Simulation summary

Cu2CeK2S4 (C2/m) by a photodiode's simulation (drift-diffusion, with HSE06's gap and carriers and r²SCAN's spectrum) (remark: for evenly absorbed light, since the calculation absorbs none) => photodiode saturation current density 4.2 A/cm²
Cd2AgBS4 (Pmn21) by r2SCAN => ρ 4.75 g/cm³, energy above the lowest-energy combination of other phases 22 meV per atom, cohesive energy per atom 3.45 eV per atom
Nb3InO9 (P21) by r2SCAN => highest piezoelectric coupling k² for thickness-shear vibration 8.3 %
LiNbO3-type ZnTiO3 (R3c), (11-20) surface by r²SCAN+U => surface energy 1.37 J m⁻²
ErAl3B4O12 (R32) by r2SCAN => average volume per atom 8.9 Å³/atom [measured: volume 8.99 Å³/atom (296 K, diffraction)]
orthorhombic perovskite RhTmO3 by HSE06 (remark: 4f levels left out) => calculated band-gap energy 2.81 eV
TaCrSr2O6 (Fm-3m) by r²SCAN+U => ρ 6.80 g/cm³, energy above the lowest-energy combination of other phases -61 meV per atom
BiCdSrH (P4/nmm) by HSE06 => calculated minimum direct band gap 1.00 eV
Y2Rh3Al (R-3m) by r2SCAN => calculated band-gap energy 0.00 eV
GaLiCl4(010) slab (P21/c) by r2SCAN => surface energy 0.05 J m⁻²
zircon-type VScO4 by HSE06 => ΔH_f -3.00 eV per atom
MnZnGeO4 (Pnma) by r²SCAN+U => calculated band-gap energy 1.77 eV
AgMg2 (I4/mmm) by r2SCAN => net magnetization 0.00 μ_B/atom
ZnSmPO (R-3m) by r2SCAN => ΔH_f -2.06 eV per atom
orthorhombic Sr2Si (Pnma), temperature: 900, bands: hse06 by Boltzmann transport at a constant relaxation time (r²SCAN's bands fitted to HSE06's, with spin-orbit coupling) => thermopower of the undoped material at 900 K -310 μV K⁻¹
In3Sc10Te3 (P-62m) by r2SCAN => maximum local moment m_max 0.24 μB, μ_0M_s 0.00 T, magnitude of the spin polarisation of the Fermi-level density of states 0.00 %, energy of the lowest non-ferromagnetic order relative to the ferromagnetic state -5 meV per magnetic atom
Ag2GeTe2Se (Cmc21) by HSE06 => calculated band-gap energy 0.59 eV
SnLa2O5 (C2/c) by the Bethe-Salpeter equation for an X-ray absorption spectrum (on r²SCAN's bands) (remark: at one of O's 5 sites) => BSE absorption cross-section at the first O K-edge peak 2.04 Mb
aragonite-type SrCO3(201) slab by r²SCAN+rVV10 => surface energy 0.73 J m⁻²
Pd2Ti3 (I4/mmm), no spin by r2SCAN => average volume per atom 15.7 Å³/atom
CrAlO3(310) slab (C2/c) by r²SCAN+U => surface energy 1.56 J m⁻²
DyCsO2 (P63/mmc) by r2SCAN => ΔH_f -2.91 eV per atom
MgP2O6 (C2/c) by Boltzmann equation in r²SCAN => off-diagonal fraction κ_OD/κ_L at 300 K (BTE, r2SCAN) 5.17 %, r2SCAN phonon thermal conductivity κ_ph in the direction of poorest heat conduction at 300 K 4.91 W/(m·K), mean relative phonon linewidth at 300 K (r2SCAN) 1.3 %, κ_l,avg (300 K, phonon BTE, r2SCAN) 7.61 W/(m·K)
Ti3GeC (Cmcm) by r2SCAN => modulus of elasticity in shear 106 GPa, Young's modulus of elasticity 262 GPa
βII-VLi3O4 by r2SCAN => average volume per atom 10.5 Å³/atom [measured: volume 10.65 Å³/atom (diffraction)]
Al6C3N2 (R-3m) by r2SCAN => bulk elastic modulus 178 GPa
RhSr2Ge (R3m) by isotropic Eliashberg theory in r²SCAN => superconducting transition temperature from isotropic Eliashberg theory 0.7 K
USrBa2O6 (P21/c) by r2SCAN => average volume per atom 17.4 Å³/atom
chalcopyrite MgSiAs2 (I-42d), (110) surface by r2SCAN => ionization energy 5.46 eV
Sr-åkermanite (Sr2MgSi2O7) (P-421m) by perturbation theory (r²SCAN) => ε_inf specified in the AMSET settings 2.7
FeO (C2/c) by r²SCAN+U => bulk elastic modulus 162 GPa [measured: FeO (wustite, Fm-3m): bulk modulus 153 GPa (isothermal)]
half-Heusler FeTaSb (F-43m) by perturbation theory (r²SCAN) => ε_inf specified in the AMSET settings 19.4